Calculated properties

Q: What does r2SCAN meta-GGA give for a dilute Si solute in LaNiBN (space group P4/nmm) (remark: it replaces B; with a chemical potential of -0.64 eV for the replaced atom)?
A: The heat of solution with respect to the pure elemental solute is -0.75 eV.

Q: What does r²SCAN with HSE06 band edges give for C replacing N in Ba3P6O6N8 (space group P-3) (site 2d at 1/3 2/3 0.57) (remark: further charges may be stable)?
A: The photoluminescence linewidth at room temperature for recombination of a conduction-band electron with the defect in charge state 0 is 0.76 eV.

Task: estimate the r2SCAN meta-GGA result for the stannite-type CuZn2InS4(101) surface (half a layer of Cu termination above S).
Answer: mean tensile surface stress (τ_11 + τ_22)/2 -0.3 N/m

Task: estimate the r2SCAN meta-GGA result for the (001) face of platinum boride Pt4B3 (space group C2/c) (B termination above Pt).
Answer: vacuum work function 4.92 eV

Q: What does r²SCAN+rVV10 with HSE06 band edges give for Al replacing Mg in magnesium mercury telluride MgHg3Te4 (space group P-43m) (in the growth that favours it most)?
A: The ΔH_f (E_F = E_VBM + E_g/2) is -0.21 eV.

Q: What does r2SCAN meta-GGA give for the vanadium molybdenum oxide V2MoO8 (space group C2/m)?
A: The mean atomic volume is 12.5 A^3/atom.
In the lab, V2MoO8 (Cmm2) shows a volume of 13.18 Å³/atom (diffraction).

Q: What does r²SCAN with HSE06 band edges give for a Zn vacancy defect in AgZnPS4 (space group Pna2_1) (in the growth that favours it most) (remark: further charges may be stable)?
A: The ΔE_f(q = 0) with the Fermi energy at the VBM is 1.14 eV, the ΔE_f(q = -1) with the Fermi energy at the VBM is 2.21 eV and the ΔE_f(q = -2) with the Fermi energy at the VBM is 3.32 eV.

Task: estimate the r2SCAN meta-GGA result for a statistically disordered mixed crystal of Sr(In0.75Y0.25)2O4 (space group Pnma).
Answer: mean nearest-neighbour In–O distance 2.21 Å and mean nearest-neighbour Y–O distance 2.27 Å

Q: What does r²SCAN+rVV10 give for the Ni-Sn-Bi compound NiSnBi (space group R-3m)?
A: The formation energy from the elements is -0.06 eV/atom.

Task: estimate the r2SCAN meta-GGA result for La replacing Zr paired with Si replacing Hf in HZO (space group Pc) (an ordered alloy).
Answer: (-/0) charge transition level above the VBM 0.33 eV

Task: estimate the HSE06 hybrid DFT result for O replacing As paired with an As vacancy defect in zinc-blende gallium(III) arsenide (remark: O_As–v_As(-2) can rearrange into a lower defect; the host may rearrange around O_As–v_As(-2); O_As–v_As can rearrange into a lower defect; shallow levels aren't counted).
Answer: q_min (most negative stable charge) -2 e

Q: What does r²SCAN+rVV10 give for AgNb2Se4S2 (space group C2/m)?
A: The formation energy from the elements is -0.71 eV/atom.

Q: What does r²SCAN with HSE06 band edges give for Cl replacing O in gamma-YDS (site 4e at 0.29 0.55 0.14, in the growth that favours it most)?
A: The ΔH_f (E_F = E_VBM + E_g/2) is 0.76 eV.

Q: What does r2SCAN meta-GGA give for the (11-1) face of lanthanum gold germanide LaAu3Ge (space group Cm) (Au termination above Ge)?
A: The vacuum work function is 4.48 eV.

Task: estimate the r²SCAN+rVV10 with HSE06 band edges result for Sr vacancy in Sr4Se3S (space group P4/mmm) (site 1b at 0 0 0.5, in the growth that favours it most).
Answer: ΔE_f(q = +2) with the Fermi energy at the VBM 2.21 eV, ΔE_f(q = -1) with the Fermi energy at the VBM 3.32 eV and ΔE_f(q = -2) with the Fermi energy at the VBM 4.28 eV

Task: estimate the r2SCAN meta-GGA result for high-temperature trivanadium pentoxide.
Answer: volume magnetization μ_0M 0.72 T and degree of spin polarisation at the Fermi energy 100 %

Q: What does r²SCAN+rVV10 give for the (0001) face of lithium barium antimonide LiBaSb (space group P6_3/mmc) (half a layer of Ba termination above LiSb) (remark: The ionisation energy lies outside the usual range, so it may be wrong)?
A: The depth of empty surface states below the conduction band minimum is 0.41 eV and the mean tensile surface stress (τ_11 + τ_22)/2 is 0.0 N/m.

Task: estimate the r2SCAN meta-GGA result for a dilute solid solution of silicon in Co-Ga compound CoGa3 (space group P4_2/mnm) (remark: it replaces Ga; with a chemical potential of -0.14 eV for the replaced atom).
Answer: heat of solution with respect to the pure elemental solute 0.33 eV

Task: estimate the r²SCAN with HSE06 band edges result for Al replacing Mg in magnesium zinc oxide Mg3ZnO4 (space group Cmmm) (site 2a at 0 0 0, in the growth that favours it most).
Answer: ΔE_f(q = +1) with the Fermi energy at the VBM -2.75 eV and ΔE_f(q = 0) with the Fermi energy at the VBM 2.51 eV

Task: estimate the r²SCAN with HSE06 band edges result for Zn on Sc's site in Sc2S3 (space group C2/m) (site 4g at 0 0.33 0, in the growth that favours it most) (remark: further charges may be stable).
Answer: ΔH_f (E_F = E_VBM + E_g/2) 1.16 eV

Task: estimate the r²SCAN+U result for the A-site-ordered perovskite LaMn3Cr4O12(110) surface (2 O termination above Mn2Cr2O2, from the bulk band edges).
Answer: conduction band minimum below the vacuum level 4.35 eV

Task: estimate the r2SCAN meta-GGA result for the (001) face of strontium tungsten oxide Sr2WO5 (space group C2/c) (half a layer of O termination above Sr).
Answer: surface energy per unit area 0.71 J/m2

Task: estimate the r2SCAN meta-GGA result for N replacing O paired with Y replacing Hf in monoclinic hafnium dioxide (space group P2_1/c) (remark: the host may rearrange around N_O–Y_Hf(+1)).
Answer: metastable (0/+) charge transition level above the VBM 1.31 eV

Q: What does r2SCAN meta-GGA give for the (110) face of magnesium zinc fluoride MgZn2F6 (space group P4_2/mnm) (3 F termination above Mg2Zn4F6)?
A: The theoretical E_g(surface) is 4.51 eV.